- CdHgS₂ [R3m], keeping the CdHgSe₂ lattice: HSE06 computed minimum direct band gap 0.835 eV
- Mg₂Cd₃Te₅ [R3̄m]: OFR2 DOS within ~0.2 eV of E_F 0.294 states/eV per atom
- H₄SnNI₃ [R3]: PBEsol E_f -0.59 eV atom⁻¹
- Pd₂AgZn [Fm3̄m]: HSE06 computed band-gap energy 0.00 eV
- Rb₂Na₂Mg₃ZnAs₄ [Fmm2]: PBEsol E_f -0.56 eV atom⁻¹
- AlB₂P₃ [P3m1], uniaxial strain ∥ [0001]: +0.75%: HSE06 average transverse strain -0.120 %
- Mg2PtZn [P63/mmc]: PBEsol volume 17.5 A^3/atom
- MgAuCuSn [F4̄3m], keeping the MgNiCuSn lattice: BEEF-vdW lowest ω_opt(Γ) (< 0 if imaginary) 116.9 cm-1
- KNaMg2Si4O10F2 [C2/m]: PET-MAD-S 1.6 (machine-learned potential) volume 12.0 A^3/atom [experimental value: volume 12.02 Å³/atom (diffraction)]
- RbAg₂RhF₆ [R3̄], (112̄0) in-plane biaxial strain of +0.8%: r2SCAN+D3(BJ)-ATM+SOC volume 16.4 A^3/atom
- TaV₂Mn [Immm]: TM DOS within ~0.2 eV of E_F 0.728 states/eV per atom, average Fermi velocity 3.950 10⁵ m/s
- chalcopyrite CuGaSe₂ [I4̄2d], +2.25% (110) biaxial strain, out-of-plane dimension fixed: PBEsol E(ε) − E(0) 10.62 meV per atom, direction-averaged in-plane stress σ_ip (positive for tension) 3.343 GPa